Calculations on CSi3 [P-6m2] with DFT-HSE06 yield a density of states within about 0.2 eV of the Fermi level of 0.094 states/eV per atom.
With v2-sregTM, we obtain for rhombohedral SnPb3O6 [R-3] a mean electron mass of 2.57 m_e.
With DFT-PBEsol, we obtain for cubic VW [Fd-3m] an electron-phonon coupling constant λ of 0.405 and an electrons' mean free path at 300 K of 8.989 nm.
Calculations on rhombohedral La2SbTe [R3m] with LDA (VWN) yield a density of states within about 0.2 eV of the Fermi level of 0.757 states/eV per atom and a mean Fermi velocity of 2.840 10⁵ m/s.
Calculations on 1T-ZrS2 with r2SCAN+D3(BJ) yield a lowest optical phonon at the zone centre (negative if imaginary) of 163.7 cm⁻¹, a mean lattice thermal conductivity at 300 K of 13.25 W/(m K), a lattice thermal conductivity across the c axis at 300 K of 18.02 W/(m K) and a mean lattice thermal conductivity at 300 K with a single isotope of each element of 13.47 W/(m K). Measurements on ZrS2 (P-3m1) find a thermal conductivity of 2.22 W/(m K).
With rSCAN, we obtain for tetragonal Ru2WSi [P4/mmm] a density of states within about 0.2 eV of the Fermi level of 0.511 states/eV per atom and a mean Fermi velocity of 5.693 10⁵ m/s.
Calculations on CdSnSiO5 [C2/c] with optB88-vdW yield an energy of formation of -2.15 eV/atom.
With DFT-HSE06, we obtain for trigonal In2ScN3 [P-3m1] (-0.5% biaxial strain in the (0001) plane) a calculated smallest direct gap of 2.247 eV.
With MACE-MPA-0 (machine-learned potential), we obtain for TaNi6Sn [P4/mmm] an energy of formation of -0.28 eV/atom.
With DFT-PBEsol, we obtain for cubic In2Au [Fm-3m] a volume of 23.4 Å³/atom. In experiments on it, the volume is 22.91 Å³/atom (diffraction).
With AM05, we obtain for trigonal Cu2YLaO4 [P-3m1] a volume of 16.7 Å³/atom.
With HISS, we obtain for PdAu2Zn2 [R-3m] (-1.5% biaxial strain in the (0001) plane) a lowest optical phonon at the zone centre (negative if imaginary) of 103.2 cm⁻¹.